K2PtAs2S6 (P-3) by r²SCAN => atomic volume 24.0 A^3/atom
ZnAs2O4 (P21/c) by r²SCAN => atomic volume 14.6 A^3/atom; vs experiment: volume 14.33 Å³/atom (diffraction)
VB$_{3}$ (P6/mmm) by r²SCAN => atomic volume 8.5 A^3/atom
LaPd3Si2 (P6/mmm) by r²SCAN => atomic volume 17.8 A^3/atom